DFT results

PET-OMAD-S (machine-learned potential) run on w-BN (#186), -1% uniaxial strain along [1-100] finished: volume = 5.8 Å^3/atom [observed: unstrained BN (F-43m): volume = 5.91 Å³/atom (diffraction)]
PET-OMat-S (machine-learned potential) run on Nb5Mo3 (#155) finished: volume = 17.7 Å^3/atom
PBEsol run on GaAlSb2 (#156), -1% biaxial strain in the (10-10) plane finished: volume = 28.5 Å^3/atom
r2SCAN run on TiV3O8 (#10), at 15 GPa finished: volume = 9.4 Å^3/atom
PET-OMat-S (machine-learned potential) run on ZnMnO3 (#140) finished: volume = 10.0 Å^3/atom
rigid-ion Morse (force field) run on tetragonal BaTiO3 (#99), +2% biaxial strain in the (110) plane (remark: doubtful) finished: volume = 13.2 Å^3/atom [observed: unstrained BaTiO3 (P4mm): volume = 12.81 Å³/atom (298 K, diffraction)]
GFN1-xTB (tight binding) run on CSi9 (R3m) finished: volume = 19.8 Å^3/atom
r2SCAN run on GaAlBN3 (#156), at 12 GPa finished: volume = 8.8 Å^3/atom
PBE run on TaP (#187) finished: volume = 15.9 Å^3/atom
PBEsol run on In3Ga2AlP6 (#8), -1% uniaxial strain along [100] finished: volume = 22.6 Å^3/atom
r2SCAN run on HoOs2Sn2 (#139) finished: volume = 21.5 Å^3/atom
PBEsol run on Sc2AgGeN4 (#187) finished: volume = 12.8 Å^3/atom
LDA run on PbCuO2 (#129), -0.8% biaxial strain in the (001) plane finished: volume = 14.4 Å^3/atom
PBE run on SnGe2Te3 (#71) finished: volume = 29.1 Å^3/atom
PET-OMAD-S (machine-learned potential) run on In2Ga3ScN6 (P3m1) finished: volume = 13.2 Å^3/atom
SevenNet-0 (machine-learned potential) run on GeSnO4 (#109) finished: volume = 11.2 Å^3/atom
r2SCAN run on K4ZrCO6 (#44) finished: volume = 17.7 Å^3/atom
SevenNet-l3i5 (machine-learned potential) run on Zn3SeTe2 (#119), +2.4% uniaxial strain along [001] finished: volume = 27.7 Å^3/atom
PET-OMAD-S (machine-learned potential) run on Sn3C (#31) finished: volume = 23.9 Å^3/atom
PBEsol run on TaWO5 (#38) finished: volume = 13.5 Å^3/atom
PBEsol run on Zn3VN3 (#194) finished: volume = 11.8 Å^3/atom
PBEsol run on CdZnS2 (#156), +2% uniaxial strain along [0001] finished: volume = 22.1 Å^3/atom
PBE+D3(BJ) run on In3GaP4 (P-43m) finished: volume = 24.2 Å^3/atom
PBE run on WVSi2 (#25) finished: volume = 14.2 Å^3/atom